Computed values

Formula & Symmetry & System & measured & Functional & Result \\
\hline
AlInN$_{2}$ & P$\bar{4}$m2, No. 115 & - & - & DFT-PBEsol & lowest optical phonon frequency at Γ (imaginary shown as negative) 202.1 cm⁻¹ \\
antifluorite Na$_{2}$Se & - & uniaxial [001] strain of +1% & unstrained Na2Se (Fm-3m): volume 26.31 Å³/atom (diffraction) & DFT-PBE & mean atomic volume 26.8 Å3/atom \\
TaW$_{3}$Se$_{8}$ & Pmm2, No. 25 & - & - & DFT (LDA) & calculated energy band gap 0.00 eV \\
wurtzite AlN & P6$_{3}$mc, No. 186 & uniaxial [0001] strain of -1.6% & - & revPBE & CBM effective mass 0.29 m_e \\
Ge2SbGaTe5 & P3m1 & +1.6% biaxial strain in the (0001) plane & - & DFT-r2SCAN & calculated energy band gap 0.00 eV \\
RuCo$_{2}$NiSi$_{8}$ & R3m, No. 160 & uniaxial [1$\bar{1}$00] strain of -2% & - & MACE-MPA-0 (machine-learned potential) & strain energy E$_{s}$ 1.708 meV/atom; uniaxial stress σ (positive in tension) -2.042 GPa \\
Al$_{3}$P$_{2}$As & P3m1, No. 156 & - & - & DFT-PBEsol & incompressibility 82 GPa \\
NbTiCSi & P4/mmm, No. 123 & P = 4.5 GPa & - & DFT-PBE & mean atomic volume 13.4 Å3/atom \\